Simulation summary

compound, symmetry, system, experiment, method, result
As2BaGe, #122, -, -, HSE06+D3, theoretical band gap Eg 0.5 eV
Na2CuSbTe4, I-42m, -, -, r2SCAN+rVV10, net magnetization 0.0 μ_B/atom
Co3Mn, #194, (0001) facet, -, DFT (r2SCAN), WF 4.5 eV
KNbS2, P63/mmc, -, volume = 19.65 Å³/atom (diffraction), r2SCAN+rVV10, volume 20 A^3/atom
PtZn4, #87, -, -, DFT (r2SCAN), compression modulus 135 GPa
Ir2MgSb2Sc2, #166, (10-17) facet, -, DFT (r2SCAN), surface energy per unit area 1.0 J m⁻²
Li2S6Ta3, #193, -, -, DFT (r2SCAN), ω_log 17.8 meV; intrinsic London penetration depth calculated with r²SCAN 94 nm; clean-limit coherence length (r2SCAN) 694 nm; r2SCAN-calculated λ × mean-squared phonon energy 225 meV²
Ga2SnSe3, P63mc, -, -, "r2SCAN+rVV10 with independent particles and HSE06's gap, at long wavelengths", zero-frequency birefringence at the independent-particle level 0.088; static refractive index in the independent-particle approximation 2.77
BiNb6Sn, #200, -, -, DFT (r2SCAN), volume 19 A^3/atom
Al2SeSi, #122, -, -, hybrid DFT (HSE06), volume 23 A^3/atom
CaCoB4, Cmmm, -, -, DFT (LDA), shear modulus μ 181 GPa; Young's modulus E 420 GPa
LaO6SbZr, #149, -, -, PBE0, theoretical Eg^dir 5.90 eV; theoretical band-gap energy (incl. SOC) 5.89 eV; theoretical density 5.72 g/cm3; energy relative to competing phases 43 meV per atom
Al10Li9O19, #146, -, -, DFT (r2SCAN), compression modulus 146 GPa
Ba3O4Pd, #62, -, -, the Bethe-Salpeter equation (on r2SCAN's bands), BSE-calculated electron–hole binding energy of the lowest-lying spin-singlet exciton 1.571 eV; first bright exciton energy above S1 1309 meV; energy of the first non-dark singlet exciton relative to the lowest singlet 1217 meV; singlet–triplet energy gap ΔEST 406.7 meV
Br4CdCl2PbRb2, #14, "wavelength: 266, thickness: 1200, diameter: 40, bias: 3, gap: HSE06, bands: semilocal", -, AMSET (on r2SCAN's bands), photodiode electron mobility μn 9.1 cm² V⁻¹ s⁻¹; mobility μp of holes in the photodiode material 3.0 cm² V⁻¹ s⁻¹
As4Ge2MgZn, #5, -, -, r2SCAN+rVV10, ΔEf -0.3 eV/atom